DFT results

formula & space group & system & lab value & functional & result \\
\hline
wurtzite InSb & P63mc & - & InSb (zincblende, F-43m): bulk modulus 47.4 GPa & PBEsol & bulk modulus B 43 GPa \\
hcp Pd & P6₃/mmc & - & Pd (Fm-3m): volume 14.71 Å³/atom (diffraction) & PBEsol & V/N 14.6 A^3/atom \\
MgCdZn₂S₄ & Cm & - & - & HSE06@PBE & calculated energy band gap 3.09 eV \\
HfMoN₂ & Imm2 & -1.5% uniaxial strain along [100] & - & PET-OMat-S (machine-learned potential) & V/N 11.0 A^3/atom \\
HfSn₃S₇Se & P3m1 & - & - & PET-MAD-S 1.6+D3(BJ) (machine-learned potential) & V/N 23.3 A^3/atom \\
TaNbAl₁₀ & P312 & - & - & PBE & calculated energy band gap 0.00 eV \\
Au₂In₃Ag & R3m & - & - & PET-OMAD-S (machine-learned potential) & formation enthalpy -0.16 eV atom⁻¹ \\
Ca₂Sc₂CAs₂ & P6̄m2 & +3.6% uniaxial strain along [0001], other dimensions held & - & PBEsol & mean distance to the closest neighbouring atom 2.608 angstrom; shortest bond length from C to its first coordination sphere 2.288 angstrom; longest center-to-vertex distance in the C coordination polyhedron 2.631 angstrom \\
PbMg₅S₃Se₃ & Cm & - & - & SevenNet-0 (machine-learned potential) & V/N 26.8 A^3/atom \\
GeSiN2O & P21 & +2% biaxial strain in the (100) plane & - & PBE & calculated energy band gap 3.33 eV \\
MgCd4Te5 & Imm2 & +3.6% biaxial strain in the (010) plane & - & MACE-MPA-0 (machine-learned potential) & E(ε) − E(0) 16.81 meV atom⁻¹; direction-averaged in-plane stress σip (positive for tension) 2.053 GPa \\
Mg₆InSn & P4/mmm & - & - & r2SCAN+rVV10 & electronic density of states near the Fermi level (within about 0.2 eV) 0.396 states/eV per atom \\